First-principles data

GaPt2YGe (100) (space group P4/nmm, #129), 8.3 Å film; r2SCAN (remark: doubtful); density of states within about 0.2 eV of the Fermi level: 0.451 states/eV per atom
YbMn2Ge2 (space group I4/mmm); r2SCAN (remark: 4f moments left out); density of states within about 0.2 eV of the Fermi level: 0.448 states/eV per atom; spin polarisation near the Fermi level: -35.52 %; largest spin moment on one atom: 2.649 μB; vs experiment: ordered moment = 3.03 μB (powder, for Mn, 10 K, neutron diffraction)
Pt5Cu (space group Cmmm), (010) surface, 11.6 Å film; r2SCAN; density of states within about 0.2 eV of the Fermi level: 1.030 states/eV per atom
Ti3HfC2N2 (space group P4mm, #99); r²SCAN+SOC; density of states within about 0.2 eV of the Fermi level: 0.269 states/eV per atom
GdCu (space group Pm-3m); HSEsol; density of states within about 0.2 eV of the Fermi level: 0.560 states/eV per atom; spin polarisation near the Fermi level: 8.80 %; largest spin moment on one atom: 7.144 μB
BiAuSr (11-20) (space group P-6m2, #187), 11.9 Å film; r²SCAN+D3(BJ)-ATM; density of states within about 0.2 eV of the Fermi level: 0.300 states/eV per atom
Pd6Ge2As (10-10) (space group P-62m, #189), 5.9 Å film; rMS-RPBEl; density of states within about 0.2 eV of the Fermi level: 0.460 states/eV per atom
MnSrSb2 (100) (space group P4/nmm, #129), 6.5 Å film; BLYP (remark: not the ground state); density of states within about 0.2 eV of the Fermi level: 0.609 states/eV per atom; spin polarisation near the Fermi level: -12.28 %; largest spin moment on one atom: 2.547 μB
Pd3Sr2 (space group Cmce, #64); PBEsol; density of states within about 0.2 eV of the Fermi level: 0.280 states/eV per atom; shear modulus (Hill average): 26.43 GPa; Young's modulus (Hill average): 70.32 GPa; Poisson's ratio (Hill average): 0.330; longitudinal speed of sound in a polycrystal: 3.796 km/s; transverse speed of sound in a polycrystal: 1.911 km/s
Nb4W3, (0001) film, about 13 Å thick ({111} on the underlying cubic axes), with Mo for the outermost W; PBEsol (remark: doubtful); density of states within about 0.2 eV of the Fermi level: 0.805 states/eV per atom
CrTi2 (101) (space group I4/mmm, #139), 5.8 Å film; r2SCAN; density of states within about 0.2 eV of the Fermi level: 1.359 states/eV per atom
barium monosilicide (010) (space group Pnma, #62), 10.2 Å film; MVS; density of states within about 0.2 eV of the Fermi level: 0.792 states/eV per atom
Ag5Se (space group P-62m, #189); HISS; density of states within about 0.2 eV of the Fermi level: 0.159 states/eV per atom
Ga3NPSb (space group P3m1, #156); v2-sregTM; density of states within about 0.2 eV of the Fermi level: 0.160 states/eV per atom
Ni2MoSi3 (11-20) (space group R3m, #160), 5.6 Å film; r2SCAN; density of states within about 0.2 eV of the Fermi level: 0.694 states/eV per atom
InPt2Ca (10-10) (space group P63/mmc, #194), 11.8 Å film; PBEsol; density of states within about 0.2 eV of the Fermi level: 0.397 states/eV per atom